Simulation summary

* GaS, sheet: DFT-PBEsol calculated band gap 2.49 eV
* ψ-Au₃In₂, +1.2% biaxial strain in the (0001) plane: DFT-PBE lattice constant a 4.752 Å, lattice constant c 5.715 Å, density 12.19 g/cm³, mean distance to the nearest neighbour 2.832 Å, shortest distance from In to its first shell of neighbours 2.801 Å, longest distance from In to its first shell of neighbours 3.443 Å; vs experimental value: unstrained Au3In2 (P-3m1): a = 4.537, c = 5.659 Å (X-ray diffraction)